| compound | symmetry | system | method | remark | result | experimental value |
|---|---|---|---|---|---|---|
| AlGeTe$_3$ | P-31m, no. 162 | using the AlSiTe$_3$ cell parameters | r²SCAN+rVV10 | - | softest optical mode frequency at q = 0 (negative if unstable) 60.16 1/cm | - |
| SrGa$_4$O$_7$ | C2/c, no. 15 | uniaxial strain ∥ [010]: -0.75% | DFT-PBEsol | - | cell volume per atom 14.2 Å3/atom | unstrained SrGa4O7 (C2/c): volume = 14.11 Å³/atom (diffraction) |
| Sr2PdPtAs2 | Pc | - | DFT-PBEsol | - | polycrystalline longitudinal sound velocity 4.098 km/s; speed of sound (shear waves, polycrystal) 2.141 km/s; θ$_D$ from elastic constants 252.0 K | - |
| Sn$_2$PbGeSe$_2$Te$_2$ | Pm, no. 6 | (001) biaxial strain, ε = -0.8% | rVV10 | without LO-TO splitting | ω$_{max}$(Γ) 173 1/cm | - |
| ordered PrZnAl$_2$Si$_{0.5}$Ge$_{0.5}$ | Amm2, no. 38 | - | DFT-PBEsol | - | ρ 5.578 g/cc; mean nearest-neighbour distance 2.581 Å; lattice parameter a 5.829 Å; unit-cell parameter b 5.873 Å; c-axis lattice parameter 10.80 Å; average of the 16 shortest interatomic distances from the Pr site 3.283 Å | - |
| Mn$_2$SiSe$_4$ | Cmmm, no. 65 | - | PBEsol+DMFT | - | maximum long-time d-shell magnetic moment in the paramagnetic phase 4.370 μB; largest equal-time local magnetic moment of any d shell 4.423 μB | - |
| ZnLaNi$_2$As$_2$ | P-3m1, no. 164 | - | PBEsol+DMFT | - | maximum long-time d-shell magnetic moment in the paramagnetic phase 0.068 μB; largest equal-time local magnetic moment of any d shell 0.949 μB; quasiparticle mass enhancement 1.221 | - |
| Ca$_3$GeO | Imma, no. 74 | (001) biaxial strain, ε = +0.75% | MACE-MPA-0+D3(BJ) (machine-learned potential) | - | cell volume per atom 21.2 Å3/atom | unstrained Ca3GeO (Pm-3m): volume = 21.14 Å³/atom (diffraction) |
| LiOsF6 | P312 | - | DFT-r2SCAN | without LO-TO splitting | ω$_{max}$(Γ) 681 1/cm | - |
| ordered Sc$_{0.25}$In$_{0.5}$Ga$_{0.25}$N | C2/m, no. 12 | +3% (010) biaxial strain, out-of-plane dimension fixed | DFT-HSE06 | - | computed electronic band gap 1.47 eV | - |
| CaSnP$_2$O$_8$ | C2/m, no. 12 | - | MACE-MPA-0 (machine-learned potential) | - | Voigt–Reuss–Hill shear modulus 48.95 GPa; Young's modulus E in the Hill approximation 119.5 GPa; ν$_H$ 0.221; polycrystalline longitudinal sound velocity 6.132 km/s; speed of sound (shear waves, polycrystal) 3.670 km/s; θ$_D$ from elastic constants 510.6 K | - |
| Al$_2$GeS | I-42d, no. 122 | - | DFT-r2SCAN | - | cell volume per atom 21.9 Å3/atom | - |
| ScCu3Al2O6 | P-3m1 | - | GW (G₀W₀@PBEsol) | - | computed electronic band gap 3.07 eV | - |
| ordered In$_2$S$_{0.5}$Se$_{0.5}$ | C2/m, no. 12 | (001) biaxial strain, ε = -1% | DFT-PBEsol | without LO-TO splitting | ω$_{max}$(Γ) 185 1/cm | - |
| SrThF6 | Fm-3m | - | r²SCAN+D3(BJ) | without LO-TO splitting | ω$_{max}$(Γ) 564 1/cm | - |
| YTa2Si2C | P4/mmm | - | DFT-PBEsol | without LO-TO splitting | ω$_{max}$(Γ) 681 1/cm | - |
| Fe$_7$Pt | Im-3m, no. 229 | - | WC | - | average DOS within approximately ±0.2 eV of the Fermi level 0.628 states/eV per atom; spin polarization around the Fermi energy -21.61 %; maximum local spin moment 2.686 μB | - |
| Ca$_2$CdCuGa$_6$ | C222, no. 21 | - | vdW-DF3-opt2 | - | E$_{form}$ -0.37 eV/atom | - |
| NbTa$_5$C$_6$ | P-3m1, no. 164 | - | vdW-DF-cx | - | average DOS within approximately ±0.4 eV of the Fermi level 0.329 states/eV per atom | - |
| RbBeSb | P-6m2, no. 187 | - | DFT-r2SCAN | - | ρ 4.001 g/cc; mean nearest-neighbour distance 2.893 Å; lattice parameter a 4.241 Å; c-axis lattice parameter 5.762 Å; average of the 12 shortest interatomic distances from the Rb site 3.781 Å | - |
| MgSiO3 | C2/m | +0.8% biaxial strain in the (001) plane | DFT-r2SCAN | without LO-TO splitting | ω$_{max}$(Γ) 1043 1/cm | unstrained MgSiO3 (R-3): highest zone-centre phonon = 802 cm⁻¹ (powder, 293 K, Raman spectroscopy) |
| ZrSn$_2$Se$_6$ | C2/m, no. 12 | - | r²SCAN+D3(BJ) | - | lattice parameter a 14.03 Å; unit-cell parameter b 3.806 Å; c-axis lattice parameter 9.218 Å; ρ 5.624 g/cc; mean nearest-neighbour distance 2.695 Å; cell angle beta (conventional cell) 105.6 deg | - |
| Y$_6$Co$_4$NiPd | I4/mmm, no. 139 | uniaxial strain ∥ [100]: -2.4% | DFT-PBEsol | - | cell volume per atom 18.4 Å3/atom | - |
| Mg$_2$MnI$_6$ | C2/m, no. 12 | - | DSH | - | computed electronic band gap 4.66 eV | - |